Y₂OTe₂ (#187), (112̄0) surface, film 6.0 angstroms in thickness by DFT (r2SCAN) => calculated minimum direct band gap 1.020 eV
HfSiO₄ (#65), (010) surface, film 13.0 angstroms in thickness by DFT (PBE) => calculated minimum direct band gap 1.596 eV
HgCd2S2Se (P3m1) by HSE06+D3(BJ) => calculated minimum direct band gap 1.173 eV
MgZnO₂ (#166) by PBE0@PBE => calculated minimum direct band gap 5.251 eV [expt.: MgZnO2 (alloy, P63mc): band gap = 4.5 eV (film)]
TaVO₅ (#11), (010) surface, film 7.4 angstroms in thickness by DFT (PBEsol) => calculated minimum direct band gap 1.766 eV
Mo₂STe₃ (#26), 2D sheet, 2 monolayers by optB88-vdW => calculated minimum direct band gap 0.749 eV
Pb₂TeS (#166), (112̄0) surface, film 6.5 angstroms in thickness by hybrid DFT (HSE06) => calculated minimum direct band gap 0.586 eV
Ga₅AlAs₆ (#8) by DFT (PBE) => calculated minimum direct band gap 0.385 eV
ScAlN₂ (#123), (110) surface, film 15.0 angstroms in thickness by DFT-LDA => calculated minimum direct band gap 1.015 eV
corundum-type In₂O₃ (#167), (0001) surface, film 9.6 angstroms in thickness by DFT (PBE) => calculated minimum direct band gap 1.584 eV [expt.: bulk In2O3 (cubic bixbyite, Ia-3): band gap = 2.7 eV (single crystal, photoemission)]
Hf₃SeS₅ (#157) by DFT-LDA => calculated minimum direct band gap 1.325 eV [expt.: Hf3SeS5 (alloy, P-3m1): band gap = 1.73 eV (300 K, optical absorption edge)]
monoclinic InSe by DFT-LDA => calculated minimum direct band gap 1.025 eV [expt.: InSe (layered): smallest direct gap = 1.42 eV (optical)]
rutile SnO₂, (100) surface, film 9.6 angstroms in thickness by HSE06@PBE => calculated minimum direct band gap 2.981 eV [expt.: bulk SnO2 (tetragonal, P42/mnm): band gap = 3.6 eV]
MgZnSSe (P3m1) by PBE0@PBE => calculated minimum direct band gap 3.495 eV
orthorhombic GeS (#62), 2D sheet, 2 monolayers by rev-vdW-DF2 => calculated minimum direct band gap 1.411 eV [expt.: bulk GeS (Pnma): smallest direct gap = 1.6 eV (single crystal, room-temperature absorption)]
GaBO2S (Ima2), (010) surface, 13.5 Å film by HSE06@PBE => calculated minimum direct band gap 2.252 eV
BN (#187), 2D sheet, 4 monolayers by HSE03 => calculated minimum direct band gap 5.577 eV [expt.: BN (hexagonal (layered), P63/mmc): smallest direct gap = 6.42 eV (film, 300 K, photocurrent excitation spectroscopy)]
Sr2MgB2O6 (C2/m), (100) surface, 3.9 Å film by PBE0@PBE => calculated minimum direct band gap 4.888 eV [expt.: bulk Sr2MgB2O6 (C2/m): optical gap = 7.21 eV (single crystal, UV cut-off edge in transmission)]
ZrAsBr (P3m1) by HSE06@PBE => calculated minimum direct band gap 2.320 eV
rock-salt AlN by hybrid DFT (HSE06) => calculated minimum direct band gap 7.156 eV [expt.: AlN (F-43m): smallest direct gap = 5.93 eV (film, spectroscopic ellipsometry)]
LaCuOSe (#129), (100) surface, film 4.0 angstroms in thickness by DFT (r2SCAN) => calculated minimum direct band gap 1.410 eV [expt.: bulk LaCuOSe (P4/nmm): band gap = 2.8 eV (powder, diffuse reflectance absorption edge)]
Sb₂Cl₃I₃ (#157), 2D sheet, 2 monolayers by PBE0@PBE => calculated minimum direct band gap 3.314 eV
SnSiC₂ (#160), (112̄0) surface, film 10.0 angstroms in thickness by DFT-LDA => calculated minimum direct band gap 0.652 eV
PbSn₃O₄ (#25), 2D sheet, 2 monolayers by revPBE+D3(BJ) => calculated minimum direct band gap 1.894 eV